DFT results

Within MS2, Cu3Rh2Pt in P3m1 (on the lattice of Ru3Rh2Pt) is found to have a magnetic moment of 0.2 μB/atom.
Within r²SCAN, Cs$_3$RbNi$_2$O$_4$ in Amm2, orthorhombic is found to have a magnetic moment of 0.4 μB/atom.
AlCoF₆ in R-3, No. 148 was studied in HSE06, where its magnetic moment equals 0.5 μB/atom.
Within N12, MgMnAu3Sn in R3m (remark: not the ground state) is found to have a magnetic moment of 0.7 μB/atom.
Within HSE06, FeZn2 in Cmcm is found to have a magnetic moment of 0.9 μB/atom.
Within HSE06, FeB$_2$O$_4$ in C2/c, monoclinic (remark: not the ground state) is found to have a magnetic moment of 0.6 μB/atom.
hcp Ni was studied in LDA, where its magnetic moment equals 0.6 μB/atom. Experiment gives Ni (Fm-3m) a saturation moment per atom of 0.606 μB (at absolute zero).
HfFe$_5$ in F$\bar{4}$3m, cubic (P = 2.5 GPa) was studied in HSE06, where its magnetic moment equals 2.0 μB/atom.
HfFeS$_2$ in P$\bar{3}$1m, trigonal was studied in AM05+SOC (remark: not the ground state), where its magnetic moment equals 0.6 μB/atom.
La$_2$CoNiO$_6$ in R$\bar{3}$, rhombohedral was studied in r2SCAN+rVV10, where its magnetic moment equals 0.3 μB/atom.
Within PBEsol, CrCo$_2$Ni$_2$ in C2/m, monoclinic (remark: doubtful) is found to have a magnetic moment of 0.5 μB/atom.
Within HSEsol, TiAu$_5$ in Cmmm, orthorhombic (P = 15 GPa) is found to have a magnetic moment of 0.2 μB/atom.
Within HSE06, RuCo3Ni2 in P3m1 is found to have a magnetic moment of 1.5 μB/atom.
Within r2SCAN+rVV10, Ni4MnGe3 in Im-3m (remark: not the ground state) is found to have a magnetic moment of 0.6 μB/atom.
Within PBEsol+SOC, CoSiO$_3$ in Pmma, orthorhombic is found to have a magnetic moment of 0.6 μB/atom.
Within PBEsol, Fe$_6$Pt$_4$NiPd in I4/mmm, tetragonal is found to have a magnetic moment of 1.6 μB/atom.
EuC$_2$ in I4/mmm, tetragonal was studied in PBEsol+SOC, where its magnetic moment equals 2.2 μB/atom. Measurements on EuC2 (C2/c) find a saturation moment per atom of 2.233 μB (ceramic, 2.5 K, vibrating sample magnetometry up to 14 T).
WFeCoSi in F$\bar{4}$3m, cubic was studied in BEEF-vdW, where its magnetic moment equals 0.7 μB/atom.
Within PBEsol+SOC, ScFe in Pm$\bar{3}$m, cubic is found to have a magnetic moment of 0.4 μB/atom.
Within r²SCAN, TiFe$_2$Cr in P4/mmm, tetragonal (remark: doubtful) is found to have a magnetic moment of 0.7 μB/atom.
Within HSE06, LaCo$_4$Al in Cmmm, orthorhombic is found to have a magnetic moment of 1.3 μB/atom.
Within PBEsol, VCrPt4 in Pmmm (-1.5% uniaxial strain along [010]) is found to have a magnetic moment of 0.1 μB/atom.
WCoIrRh in I$\bar{4}$m2, tetragonal was studied in r²SCAN, where its magnetic moment equals 0.5 μB/atom.
CrCo$_5$ in P4/mmm, tetragonal was studied in r2SCAN+rVV10, where its magnetic moment equals 1.4 μB/atom.